Calculated properties

- Cs8In2O7 [P21/c]: HSE06 computed band gap 3.27 eV
- Bi10Ca2O17 [P1, no. 1]: DD-r2SCANH with spin-orbit coupling computed band gap 3.79 eV
- spinel Ni3O4: r2SCAN computed band gap 0.00 eV
- CdGa2SnO6 [R3]: an optimally tuned hybrid with spin-orbit coupling computed band gap 3.72 eV
- Zn16O15Se [Cm]: B3LYP computed band gap 2.41 eV
- CsSbSe2 [P-1, no. 2]: HSE06 computed band gap 2.32 eV
- Mg4TeSe3 [P-43m]: DD-r2SCANH with spin-orbit coupling computed band gap 3.66 eV
- GeO6SrTe [P312, no. 149]: HSE06 computed band gap 5.25 eV
- Al31Bi16Sb16Ti [C2, no. 5]: r2SCAN+rVV10 computed band gap 0.62 eV
- ZnMoN2 [P63mc]: r2SCAN computed band gap 0.07 eV
- hexagonal zinc telluride [P6_3mc, no. 186]: HSE06 computed band gap 2.35 eV; vs experimental value: ZnTe (P63mc): band gap = 2.3 eV (nanostructure, micro-photoluminescence of single nanowires at room temperature)
- Li2NaSb [Fm-3m, no. 225]: an optimally tuned hybrid with spin-orbit coupling computed band gap 1.44 eV
- zinc-blende gallium bismide [F-43m, no. 216]: HSE06 computed band gap 0.00 eV
- SiO2 [Pm-3m]: r2SCAN0 computed band gap 8.59 eV; vs experimental value: SiO2 (phase not stated): band gap = 9.0 eV (indirect)
- alacranite (As8S9): G0W0 with spin-orbit coupling computed band gap 2.84 eV
- kotoite-type trimagnesium diborate: HSE06 computed band gap 7.34 eV